Computed values

According to LDA, Li6BiAs (P4/mmm) has a bulk modulus B0 of 39 GPa. At the PBE+D3(BJ)+U level, MgZnO2 (Pmc21) (uniaxial strain ∥ [100]: +1%) shows a calculated E_gap of 2.60 eV. In experiments on MgZnO2 (alloy, P63mc), the band gap is 4.5 eV (film). According to optB86b-vdW, Pd2RuNiGe2 (P-6m2) (remark: doubtful: it includes the strain energy of another functional's geometry) has a formation energy of -0.24 eV atom⁻¹. At the GFN1-xTB (tight binding) level, Al2PAs (F-43m) shows a bulk modulus B0 of 69 GPa. At the PBE level, CrTiZrN3 (Imm2) (+0.5% biaxial strain in the (001) plane) shows a lattice parameter along the a axis of 3.090 Å, a lattice constant b of 4.418 Å, a c lattice constant of 9.120 Å, a theoretical density of 6.218 g cm⁻³, an average nearest-neighbor distance ⟨dNN⟩ of 2.116 Å and a minimum first-shell distance around Cr of 2.075 Å. According to LDA (VWN), InS (P-6m2) has a calculated lowest direct bandgap of 0.490 eV. As measured, InS (orthorhombic, Pnnm) has a smallest direct gap of 2.58 eV (single crystal, 10 K, optical absorption). At the PET-MAD-S 1.6 (machine-learned potential) level, SnGe (P63/mmc) shows a total energy with respect to the I-4m2 structure of 44.10 meV atom⁻¹. At the PBE level, SnSi2 (I-4m2) shows a bulk modulus B0 of 64 GPa. At the PBEsol level, RhCo6Ni (Pm) shows a formation energy of 0.05 eV atom⁻¹. According to PBEsol, NbW3 (P4/mmm) (shear strain of +3% between the [100] and [001] directions) has an average nearest-neighbor distance ⟨dNN⟩ of 2.712 Å, a minimum first-shell distance around W of 2.712 Å and a d_max from W to its first coordination shell of 2.790 Å. According to PBEsol, a sheet of BiAs3Se3Te3 (on the lattice of BiSb3Se3Te3) has an electron affinity χ of 5.11 eV. According to PBE+U, Li4FeOsO6 (C2) has a lattice parameter along the a axis of 5.161 Å, a lattice constant b of 8.909 Å, a c lattice constant of 5.156 Å and a conventional unit cell angle β of 109.8 degrees. According to PBEsol, alpha-NaS ((0001) in-plane biaxial strain of +0.8%) has a conduction-band effective mass of 0.37 m_e. According to PBEsol+D4, Zn3In2S6 (P3m1) has a formation energy of -0.73 eV atom⁻¹. At the r2SCAN level, NaBa2LaTi4O12 (P-42m) (on the lattice of NaPb2LaTi4O12) (remark: doubtful) shows a harmonic average of the effective mass of holes over crystal directions of 2.096 m_e. According to PBEsol, Cs2O6IBr (Cm) has an average volume per atom of 19.6 Å³/atom.